Crystal & Symmetry & System & expt. & Theory & Remark & Result \\
\hline
ordered Ge$_{1.5}$Si$_{1.5}$N$_4$ & R3, #146 & S at the N position (next to 3 Ge), 1 in 16 & - & PBE+D3(BJ) & - & calculated max. energy gap near E$_F$ 1.919 eV; calculated highest occupied to lowest unoccupied eigenvalue gap 0.000 eV \\
θ-TaN & P-6m2 & (11-20) surface, 5.9 Å film & - & PBEsol & - & surface energy σ 3.38 J/m^2 \\
ScNb2VB4 & Amm2 & (010) surface, 6.6 Å film & - & MACE-MPA-0 (machine-learned potential) & - & surface energy σ 2.73 J/m^2 \\
ZrTiN2 & R-3m & (11-20) surface, 4.7 Å film & - & PBEsol & - & electron work function 3.09 eV \\
NiBe$_3$ & I4/mmm, #139 & (100) surface plane, 6.3 Å film & - & r2SCAN & - & calculated energy gap 0.00 eV \\
zinc-blende AlSb & - & (110) surface plane, 8.8 Å film & ionisation energy = 5.22 eV ((110) face) & r²SCAN+D3(BJ) & - & ionisation energy 5.09 eV \\
calcite-type ScBO$_3$ & - & - & - & AM05 & - & calculated max. energy gap near E$_F$ 4.108 eV; calculated highest occupied to lowest unoccupied eigenvalue gap 4.108 eV \\
BiSb & R3m, #160 & (11$\bar{2}$0) surface plane, 13.3 Å film & - & PBE & - & ionisation energy 4.39 eV \\
Mo3VS8 & Imm2 & Sc substituting for Mo (site 2 of 2), 1 in 6 & - & PBE+D3(BJ) & - & a-axis length 3.189 Å; length of lattice vector b 23.74 Å; cell length c 5.524 Å; average bond length at the dopant site (6 nearest neighbors) 2.480 Å; volume change per atom 2.641 % \\
ordered Hf$_{0.5}$Ti$_{0.5}$O$_2$ & P2$_1$2$_1$2, #18 & neutral vacant Hf site, 24-atom cell & - & PBE & - & total spin moment m$_s$ of the cell 4 μ_B; largest on-site spin moment 0.395 μ_B \\
costibite CoSbS & Pmn21 & (100) surface, 5.4 Å film & - & PBE & - & electron work function 4.59 eV \\
V$_2$Zr & I4$_1$/amd, #141 & Ta at the Zr position, under +2.4% of biaxial strain in the (001) plane, 12.5% Ta & - & PBEsol & - & a-axis length 5.253 Å; cell length c 6.960 Å; average bond length at the dopant site (16 nearest neighbors) 3.003 Å; volume change per atom -0.689 % \\
HgTe & F$\bar{4}$3m, #216 & - & bulk modulus = 43 GPa (zincblende) & PET-OMAD-S (machine-learned potential) & - & K$_0$ 37 GPa \\
ordered Ge$_{0.5}$SiSn$_{0.5}$C & P3m1, #156 & neutral C-on-Ge antisite, 24-atom cell & - & PBEsol & - & average DOS within approximately ±0.4 eV of the Fermi level 0.133 states/eV per atom \\
Zr$_2$HfCN$_2$ & P3m1, #156 & - & - & PBE & - & average DOS within approximately ±0.4 eV of the Fermi level 0.290 states/eV per atom \\
PtIrMn$_2$ & C2/m, #12 & (001) surface plane, 4.3 Å film & - & PBEsol & not the ground state & electron work function 4.79 eV \\
Sn2SeTe & R-3m & (11-20) surface, 6.5 Å film & - & PBE+SOC & doubtful: it includes the strain energy of another functional's geometry & surface energy σ 0.38 J/m^2 \\
PdPt$_3$Si$_4$ & Pm, #6 & Fe at the Pt position (site 2 of 3), 1 in 12 & - & PBEsol & - & ΔE$_{sub}$ 0.06 eV \\
MgCd2S3 & Pmn21 & (100) surface, 6.1 Å film & - & r2SCAN & - & mean nearest-neighbour distance 2.440 Å; slab thickness between the outermost nuclei 4.451 Å; smallest interatomic separation 2.365 Å \\
Cu$_6$NiPt & P4/mmm, #123 & Zn at the Ni position, 1 in 4 & - & PBE & - & a-axis length 3.678 Å; cell length c 7.296 Å; average bond length at the dopant site (12 nearest neighbors) 2.585 Å; volume change per atom 0.816 % \\
NaO$_2$ & - & slab cut parallel to the (010) plane, about 8 Å thick & - & r2SCAN & - & electron work function 5.05 eV \\
α-ZrSi & - & (001) surface plane, 5.3 Å film & - & LDA & - & average DOS within approximately ±0.2 eV of the Fermi level 1.035 states/eV per atom \\
rutile MgF$_2$ & - & (100) surface plane, 11.6 Å film & - & PBEsol & - & ionisation energy 9.52 eV \\
TiMo2Co2Si3 & Cmcm & - & - & r2SCAN & - & volume per atom 13.0 Å^3/atom \\
CsCl-type ZnLa & - & - & formation enthalpy = -59.99 kJ/mol (powder, 298 K, solution calorimetry in liquid tin) & PBE & - & formation energy from the elements -0.32 eV/atom \\
ordered InSe$_{0.5}$S$_{0.5}$ & P3m1, #156 & two-dimensional structure, 1 layer & - & LDA & - & calculated direct band gap 1.638 eV \\
ordered In$_{0.25}$Al$_{0.75}$As & Amm2, #38 & - & - & r2SCAN & - & a-axis length 4.086 Å; length of lattice vector b 8.178 Å; cell length c 11.57 Å; volumetric mass density 4.257 g/cm3; mean nearest-neighbour distance 2.476 Å; average distance between Al and its 4 nearest neighbours 2.475 Å \\
TiSnSe4O12 & P-1 & - & - & r²SCAN+rVV10 & doubtful: it includes the strain energy of another functional's geometry & formation energy from the elements -1.46 eV/atom \\
ordered Hf$_{0.75}$Zr$_{0.25}$ & Imm2, #44 & - & - & PBE & - & calculated energy gap 0.00 eV \\
ordered Ge$_{0.25}$Si$_{0.75}$O$_2$ & Cmmm, #65 & neutral vacant Si site (site 1 of 2), 24-atom cell, from the pure elements & - & PBE & - & formation enthalpy 13.44 eV \\
Ta$_2$PdS$_4$Se$_2$ & Cm, #8 & two-dimensional structure, 1 layer & - & r²SCAN+rVV10 & - & calculated energy gap 0.00 eV \\
ordered In$_{0.75}$Al$_{0.25}$N & P3m1, #156 & neutral N self-interstitial, 32-atom cell, from the pure elements & - & PW91 & doubtful: it includes the strain energy of another functional's geometry & formation enthalpy 2.51 eV \\